Simulation summary

crystal	symmetry	case	functional	remark	result	measured
monoclinic AgPt2SeS2	C2/m	(001) face	r2SCAN+rVV10	-	ionization potential 5.17 eV	-
Cu2CdTiS4	I-4	-	r2SCAN	-	density 4.29 g/cm³; cohesive energy 4.03 eV/atom	-
rhombohedral Ba2Sr2Ga2TiTeO12	R-3m	-	r2SCAN	-	theoretical least direct gap 1.65 eV	-
tetragonal Ag3SnGe4P6	I-42m	(112) face	r2SCAN	may be polar	surface energy 0.80 J/m²	-
orthorhombic Be3WN4	Pmn2_1	-	r2SCAN+rVV10	-	formation energy -1.02 eV per atom	-
tetragonal SrPbTe2	P4/mmm	neutral V_Te center	r2SCAN+rVV10	-	change of the net moment by a vacancy 0.00 μB	-
orthorhombic Ag2GeSeS2	Cmc2_1	-	HSE06	-	theoretical least direct gap 1.47 eV; theoretical band gap with spin-orbit coupling 1.46 eV	-
GaAl6Sb7	P63	-	r2SCAN+rVV10	-	theoretical band gap 1.23 eV	-
tetragonal MgBeSi2P4	I-4	-	HSE06	-	theoretical least direct gap 1.96 eV; density 2.37 g/cm³	-
RHO-type zeolite silicon(IV) oxide	Im-3m	-	r2SCAN	-	volume 23.0 Å³ per atom	SiO2 (P3221): volume 12.55 Å³/atom (diffraction)
tetragonal nickel tungsten oxide (NiWO4)	I4_1md	-	r2SCAN+U	the magnetic order is undecided	largest atomic moment 1.69 μB; magnetisation 0.36 T; lead of parallel spins over the best other order 0.0 meV per magnetic atom	NiWO4 (P2/c): ordered moment 2.25 μB (single crystal, for Ni, single-crystal neutron diffraction)
cubic Ba2PbTiO6	Fm-3m	neutral V_O center	r2SCAN	-	change of the net moment by a vacancy 0.00 μB	-
monoclinic HgMnTe3O12	P2	-	r2SCAN	-	density 5.96 g/cm³; energy above competing phases 46 meV/atom; cohesive energy 3.68 eV/atom	-
rhombohedral MgNiMn3O8	R-3m	-	r2SCAN+U	-	net magnetic moment 0.54 μB per atom	-
Ca2Cu2Zn	Immm	(211) surface	PBEsol	-	work function 3.13 eV	-
tetragonal BaSr3Bi2O	I4mm	-	r2SCAN+rVV10	-	net magnetic moment 0.00 μB per atom	-
orthorhombic LaPt	Cmcm	-	r2SCAN	-	net magnetic moment 0.00 μB per atom	-
TlCaSn2(SO4)6	R3	-	r2SCANh	-	theoretical band gap 2.70 eV	-
monoclinic Ca3Sc8ThO16	P2_1	(101) face	r2SCAN	-	surface energy 1.10 J/m²	-
tetragonal W7Re2	I4/mmm	-	r2SCAN	-	net magnetic moment 0.00 μB per atom	-
monoclinic Ni3Cu2	C2/m	(100) face	r2SCAN	on the NiCu side of (100), with the saddle 0.02 eV below the gas	barrier to splitting gaseous H2O in r2SCAN 0.00 eV	-
cubic CaPtBi	F-43m	(100) face	r2SCAN+rVV10	-	surface energy 1.00 J/m²	-
LaZn3As3	C2/m	-	PBEsol	-	formation energy -0.53 eV per atom	-
MgHfAs2	Pnnm	interstitial H	r2SCAN	-	binding energy of one added H atom -0.94 eV; volume that one added H atom takes up 1.5 Å³; change of the cell's net moment with one H atom added 0.00 μB	-